Calculated properties

Sr₃Ge₂O₇ (I4/mmm, No. 139)
functional: r2SCAN
electron band mass: 0.37 m0

TaZrK₂N₆ (P4/mmm, No. 123), P4/mmm-ordered, unlike-pair fraction 67%
functional: HSE06
near-Fermi-level density of states (DOS, window half-width ≈ 0.4 eV): 0.820 states/eV per atom

Li3PO4 (Pnma)
functional: MACE-MPA-0 (machine-learned potential)
formation energy per atom: -2.5 eV atom⁻¹
experiment: Li3PO4 (phase not stated): formation enthalpy -2095.8 kJ/mol (298.15 K)

Al₇Co₂Fe₂ (C2/m, No. 12)
functional: BEEF-vdW
near-Fermi-level density of states (DOS, window half-width ≈ 0.4 eV): 0.564 states/eV per atom
spin polarisation in the vicinity of the Fermi level: -16.82 %
largest on-site spin moment: 1.240 μ_B

CuCrV₂ (P4/mmm, No. 123)
functional: HSE06
calculated E_gap: 0.0 eV

C9H5N (P-1), at 0.5 GPa
functional: SCC-DFTB+LJ (tight binding)
calculated E_gap: 3.7 eV

SnCrO₂ (P6₃/mmc, No. 194), parallel spins
functional: MS0
V/N: 13 Å³/atom

γ-trititanium pentaoxide
functional: MACE-MPA-0 (machine-learned potential)
V/N: 11 Å³/atom
experiment: volume 10.68 Å³/atom (300 K, diffraction)

ordered In₀.₂Al₀.₈As₀.₈Sb₀.₂ (R3m, No. 160), +1% equibiaxial strain in (0001)
functional: r2SCAN
V/N: 26 Å³/atom

chalcopyrite zinc tin diarsenide, uniaxial strain ε = +0.8% along [110]
functional: PET-OMAD-S (machine-learned potential)
total energy per atom referenced to zero strain: 0.346 meV per atom
tension-positive uniaxial stress: 0.581 GPa

Sn₂InCuO₆ (R3, No. 146), uniaxially strained by +2% along [112̄0], zero transverse strain
functional: vdW-DF-cx
remark: doubtful: the average over energy may be far from the value at the Fermi level itself, and can even change the other way
near-Fermi-level density of states (DOS, window half-width ≈ 0.2 eV): 0.715 states/eV per atom

SrCaSnPbTe4 (P2/m), +2% uniaxial strain along [010]
functional: PBEsol
directional harmonic mean hole mass ⟨1/mh*⟩⁻¹: 0.268 m0
total energy per atom referenced to zero strain: 1.749 meV per atom
tension-positive uniaxial stress: 0.851 GPa